{"formula": "LiCsGeF₆", "sg": "P312, No. 149", "xc": "PBE0", "theoretical minimum direct energy gap [eV]": 9.268}
{"formula": "AgCaTe₂", "sg": "P4/mmm, No. 123", "xc": "r2SCAN", "average DOS within approximately ±0.2 eV of the Fermi level [states/eV per atom]": 0.491, "average v_F [10⁵ m/s]": 5.255}
{"formula": "Zr₅Sb₄", "sg": "P6₃/mcm, No. 193", "case": "-3% biaxial strain in the (11-20) plane, other dimensions held", "xc": "r2SCAN", "average DOS within approximately ±0.4 eV of the Fermi level [states/eV per atom]": 0.535, "E_strain [meV per atom]": 35.41, "avg. in-plane stress (+ = tension) [GPa]": -9.149}
{"formula": "Bi₂ScGa", "sg": "Ama2, No. 40", "xc": "PBEsol", "E_form [eV atom⁻¹]": -0.13}
{"formula": "Cu₂AgO₄", "sg": "Imma, No. 74", "xc": "PBEsol", "average DOS within approximately ±0.4 eV of the Fermi level [states/eV per atom]": 0.465, "energy difference ΔE with respect to the P-1 arrangement having 67% dissimilar-atom pairs [meV per atom]": 45.90}
{"formula": "CrMo₂NbN₄", "sg": "P3m1, No. 156", "xc": "PBEsol", "theoretical energy band gap [eV]": 0.00}
{"formula": "anti-rutile dititanium nitride", "case": "-1.5% uniaxial strain along [001]", "xc": "r2SCAN+D3(BJ)", "atomic volume [Å3/atom]": 12.0, "experiment": "unstrained Ti2N (P42/mnm): volume 12.37 Å³/atom (diffraction)"}
{"formula": "PbGeSeO₆", "sg": "P312, No. 149", "xc": "rSCAN", "theoretical minimum direct energy gap [eV]": 2.808}